First-principles data

trigonal NbWS3Te (P3m1)
functional: PBE+D3(BJ)
volume: 19.5 Å³ per atom

hexagonal magnesium copper vanadium oxide (MgCu2VO4) (P-6m2), -1% (0001) biaxial strain
functional: PET-OMAD-S (machine-learned potential)
volume: 11.0 Å³ per atom

monoclinic indium copper oxide (In3Cu5O4) (Pm), pressure: 6 GPa
functional: DFT (PBEsol)
volume: 13.6 Å³ per atom

trigonal MoSeTe (P-3m1), -3.6% (0001) biaxial strain
functional: DFT (LDA)
volume: 20.3 Å³ per atom

hexagonal ordered Ta0.5Nb0.5C (P-6m2), -0.8% (0001) biaxial strain
functional: r²SCAN+SOC
volume: 11.4 Å³ per atom

monoclinic Co-Ag-Al compound CoAgAl (Pm), pressure: 2.5 GPa
functional: EAM (force field)
volume: 15.0 Å³ per atom

tetragonal C (P43212)
functional: DFT (LDA)
volume: 5.5 Å³ per atom
experiment: C (Fd-3m): volume 5.67 Å³/atom (313 K, diffraction)

hexagonal-diamond Ge
functional: PET-MAD-S 1.6 (machine-learned potential)
volume: 23.0 Å³ per atom
experiment: Ge (Fd-3m): volume 22.64 Å³/atom (298 K, diffraction)

monoclinic strontium tin oxide (SrSn3O4) (Cm)
functional: rev-vdW-DF2
volume: 17.8 Å³ per atom

rhombohedral indium scandium zinc oxide (InScZnO4) (R3m), +2% axial strain in the [11-20] direction
functional: SevenNet-l3i5 (machine-learned potential)
volume: 13.2 Å³ per atom

rhombohedral titanium tantalum carbide (TiTaC2) (R-3m)
functional: PET-OMAD-S (machine-learned potential)
volume: 10.4 Å³ per atom

R-Nb2O5 (C2/m), +1% biaxial strain in the (001) plane
functional: SevenNet-0 (machine-learned potential)
volume: 14.9 Å³ per atom
experiment: unstrained Nb2O5 (C2/m): volume 14.64 Å³/atom (diffraction)

Pb2ZrGeN4 (Cm), at 10 GPa
functional: MACE-MPA-0 (machine-learned potential)
volume: 15.0 Å³ per atom

anatase TiO2 (I41/amd), pressure: 6 GPa
functional: PET-OMAD-S (machine-learned potential)
volume: 10.9 Å³ per atom
experiment: TiO2 (I41/amd) at ambient pressure: volume 12.01 Å³/atom (diffraction)

trigonal tin platinum selenide (Sn4PtSe10) (P-3m1), +2% axial strain in the [11-20] direction
functional: rev-vdW-DF2
volume: 25.0 Å³ per atom

hexagonal La-Pd compound LaPd5 (P6/mmm)
functional: SevenNet-l3i5 (machine-learned potential)
volume: 18.9 Å³ per atom
experiment: volume 17.97 Å³/atom (diffraction)

trigonal Hf-Zr-Ti-W compound HfZrTi2W8 (P3m1), +1.2% (0001) biaxial strain
functional: DFT (PBE)
volume: 18.2 Å³ per atom

tetragonal ordered AlP0.8As0.2 (I-4), -2% (001) biaxial strain
functional: DFT (PBEsol)
volume: 20.5 Å³ per atom

YTaBr7Cl (P1), +2.4% biaxial strain in the (100) plane
functional: PET-OMat-S+D3(BJ) (machine-learned potential)
volume: 33.2 Å³ per atom

tetragonal SbCoS3 (P4mm), pressure: 2.5 GPa
functional: DFT (PBEsol)
volume: 17.9 Å³ per atom

trigonal In6SbAs5 (P3m1), -1% axial strain in the [0001] direction
functional: DFT (PBE)
volume: 30.4 Å³ per atom

monoclinic Mg2CdGe3O6 (Cm)
functional: PET-OMAD-S (machine-learned potential)
volume: 14.1 Å³ per atom

BiNbSb2O10 (Pm)
functional: DFT (PBEsol)
volume: 14.2 Å³ per atom

α-quartz SiO2, -0.5% (0001) biaxial strain
functional: DFT (LDA)
volume: 12.2 Å³ per atom
experiment: unstrained SiO2 (P3221): volume 12.57 Å³/atom (diffraction)